Simulation summary

[DFT-PBEsol] IrCu2Al (R3m), at 5 GPa: DOS near E_F (about ±0.2 eV) = 0.441 states/eV per atom
[DFT-PBE] GdFePt (Imma), +2.4% biaxial strain parallel to (001), zero out-of-plane strain: DOS near E_F (about ±0.2 eV) = 0.896 states/eV per atom, spin polarization P close to the Fermi level = -48.06 %, maximum atom-resolved spin moment = 6.655 μ_B, energy difference ΔE with respect to the unstrained lattice = 16.73 meV atom⁻¹, mean in-plane normal stress in the tension-positive convention = 6.015 GPa
[DFT (LDA)] Ti3MoSi3Ge (Pmm2), biaxial ε_∥ = +2.4%, (100) plane: DOS near E_F (about ±0.2 eV) = 0.644 states/eV per atom
[DFT-PBE] TiV (I41/amd): DOS near E_F (about ±0.2 eV) = 1.952 states/eV per atom
[DFT-r2SCAN] Hf3TiAl2C2 (P3m1), -0.75% biaxial strain in the (10-10) plane: DOS near E_F (about ±0.2 eV) = 0.300 states/eV per atom, energy difference ΔE with respect to the unstrained lattice = 1.928 meV atom⁻¹, mean in-plane normal stress in the tension-positive convention = -2.600 GPa
[DFT (LDA)] RhPt (R-3m), biaxial ε_∥ = +1.6%, (0001) plane: DOS near E_F (about ±0.2 eV) = 1.661 states/eV per atom, average Fermi velocity = 4.307 10⁵ m/s
[DFT-r2SCAN] LaFeSi (P4/nmm): DOS near E_F (about ±0.2 eV) = 0.905 states/eV per atom
[DFT-PBE] β-GaCo: DOS near E_F (about ±0.2 eV) = 0.630 states/eV per atom, average Fermi velocity = 2.654 10⁵ m/s
[DFT-PBEsol] HfTiN (Cmmm), +3% biaxial strain parallel to (001), zero out-of-plane strain: DOS near E_F (about ±0.2 eV) = 0.474 states/eV per atom, energy difference ΔE with respect to the unstrained lattice = 35.19 meV atom⁻¹, mean in-plane normal stress in the tension-positive convention = 13.15 GPa
[DFT (LDA)] ScGe2InTe5 (P3m1) (remark: doubtful): DOS near E_F (about ±0.2 eV) = 0.171 states/eV per atom
[LAK] TaNb2N3 (I4/mmm): DOS near E_F (about ±0.2 eV) = 0.415 states/eV per atom
[PBE+D3(BJ)] NbSnS3Se (P3m1): DOS near E_F (about ±0.2 eV) = 0.426 states/eV per atom
[DFT-PBE] AlMo (P4/mmm): DOS near E_F (about ±0.2 eV) = 0.692 states/eV per atom, average Fermi velocity = 6.603 10⁵ m/s
[r²SCAN+rVV10] Hf4CN3 (Pm-3m), biaxial ε_∥ = +0.5%, (001) plane: DOS near E_F (about ±0.2 eV) = 0.260 states/eV per atom
[r²SCAN+rVV10] EuTe (Fm-3m) (remark: doubtful): DOS near E_F (about ±0.2 eV) = 0.436 states/eV per atom, spin polarization P close to the Fermi level = 90.54 %
[DFT (LDA)] HfPt2Se6 (P-3m1): DOS near E_F (about ±0.2 eV) = 0.144 states/eV per atom
[DFT-PBEsol] Ti3Nb2Ru5 (P2/m), +0.8% uniaxial strain along [100]: DOS near E_F (about ±0.2 eV) = 0.683 states/eV per atom, energy difference ΔE with respect to the unstrained lattice = 0.640 meV atom⁻¹, stress along the uniaxial loading direction (positive for tension) = 2.073 GPa
[DFT-PBEsol] Co2Ru3Al5 (Cmmm): DOS near E_F (about ±0.2 eV) = 0.653 states/eV per atom
[PBE+D3(BJ)] Cu2OSe (P-4m2), +2.25% [100]/[001] shear strain: DOS near E_F (about ±0.2 eV) = 0.442 states/eV per atom, average Fermi velocity = 4.583 10⁵ m/s
[DFT-r2SCAN] AlB2-type YB2 (P6/mmm), +2.4% biaxial strain in the (0001) plane: DOS near E_F (about ±0.2 eV) = 0.273 states/eV per atom, average Fermi velocity = 6.528 10⁵ m/s, energy difference ΔE with respect to the unstrained lattice = 16.54 meV atom⁻¹, mean in-plane normal stress in the tension-positive convention = 8.794 GPa
[DFT-r2SCAN] Ga2NAs (P3m1), -2.4% biaxial strain in the (0001) plane: DOS near E_F (about ±0.2 eV) = 0.130 states/eV per atom
[DFT-r2SCAN] ReMoS4, sheet, +1.6% in-plane uniaxial strain perpendicular to the shortest lattice vector, other dimensions fixed: DOS near E_F (about ±0.2 eV) = 0.475 states/eV per atom
[AM05] Cs (Im-3m): DOS near E_F (about ±0.2 eV) = 1.290 states/eV per atom, average Fermi velocity = 5.468 10⁵ m/s
[LAK] Mn3Fe3GaSi (R3m): DOS near E_F (about ±0.2 eV) = 0.547 states/eV per atom, spin polarization P close to the Fermi level = -21.90 %, maximum atom-resolved spin moment = 3.169 μ_B
[DFT-PBEsol] HfTaZrN3 (P3m1): DOS near E_F (about ±0.2 eV) = 0.355 states/eV per atom
[DFT-PBEsol] WGeSi (Cm), +3% [010] uniaxial strain, lateral dimensions fixed (remark: doubtful): DOS near E_F (about ±0.2 eV) = 0.150 states/eV per atom
[RPBE+D3] Sb2GaP3 (Imm2), lattice parameters set to In2GaP3 values: DOS near E_F (about ±0.2 eV) = 0.518 states/eV per atom
[AM05] Sr2BiNbO6 (P4/mmm): DOS near E_F (about ±0.2 eV) = 0.127 states/eV per atom
[DFT-PBEsol] La2NiGeO6 (P4/mmm): DOS near E_F (about ±0.2 eV) = 0.129 states/eV per atom, spin polarization P close to the Fermi level = -29.70 %
[DFT (LDA)] half-Heusler NiMnSb (F-43m): DOS near E_F (about ±0.2 eV) = 0.295 states/eV per atom, average Fermi velocity = 6.936 10⁵ m/s, spin polarization P close to the Fermi level = 57.66 %, maximum atom-resolved spin moment = 3.392 μ_B [measured: ordered moment 3.85 μB (for Mn, XMCD sum rules)]
[DFT (LDA)] HfVSe2Te2, sheet: DOS near E_F (about ±0.2 eV) = 0.591 states/eV per atom, spin polarization P close to the Fermi level = 68.08 %, maximum atom-resolved spin moment = 1.266 μ_B
[vdW-DF-C09] C15 ScIr2 (Fd-3m): DOS near E_F (about ±0.2 eV) = 0.626 states/eV per atom